crystal; symmetry; system; theory; remark; result; observed
B2PAs; P-4m2, tetragonal; -3.6% axial strain along [100] at fixed cross-section; HSE06; -; calculated min. direct gap 1.564 eV; -
Y4Au3Zn; P4/mmm; -; AM05; -; mean density of states in a window of roughly ±0.2 eV centred on E_F 0.651 states/eV per atom; -
AgAuZr2; Cmmm, orthorhombic; using the Zr2AuZn cell parameters; HSE03; -; softest optical mode frequency at q = 0 (negative if unstable) 84.49 1/cm; -
CdHgSe2; Cm; -0.75% biaxial strain in the (001) plane; r2SCAN; without LO-TO splitting; maximum zone-center phonon frequency (no LO-TO splitting) 183 1/cm; -
HgCa2SSe2; Cmc21, orthorhombic; -; PBEsol; -; E_form -1.3 eV atom⁻¹; -
Hg3BeS4; P-43m, cubic; -; optB88-vdW; -; calculated band-gap energy 0.2 eV; -
Al3As2Sb; Imm2, orthorhombic; -; PBEsol; without LO-TO splitting; maximum zone-center phonon frequency (no LO-TO splitting) 351 1/cm; -
TaTi2YO8; I-4m2, tetragonal; -; MACE-MPA-0 (machine-learned potential); without LO-TO splitting; maximum zone-center phonon frequency (no LO-TO splitting) 876 1/cm; -
SrSbAs2; C2/m; -; HISS; -; conduction-band effective mass 0.30 m₀; -
InZn2MgCa; I-4m2, tetragonal; -; HSE06; -; "mean density of states in a window of roughly ±0.2 eV centred on E_F 0.403 states/eV per atom; elastic stiffness constant C11 38.14 GPa; elastic stiffness constant C12 51.23 GPa; elastic stiffness constant C13 43.61 GPa; elastic stiffness constant C33 58.21 GPa; elastic stiffness constant C44 24.10 GPa"; -
V2Ti2CN3; Cmmm, orthorhombic; -; r2SCAN; -; mean density of states in a window of roughly ±0.2 eV centred on E_F 0.503 states/eV per atom; -
L10 PtCo; P4/mmm, tetragonal; +1.2% axial strain in the [110] direction; r2SCAN+SOC; -; "mean density of states in a window of roughly ±0.2 eV centred on E_F 0.800 states/eV per atom; maximum local spin moment 2.146 μ_B; largest absolute orbital contribution to an atom's magnetic moment 0.070 μ_B"; PtCo (P4/mmm): ordered moment = 1.7 μB (for Co, on a powder)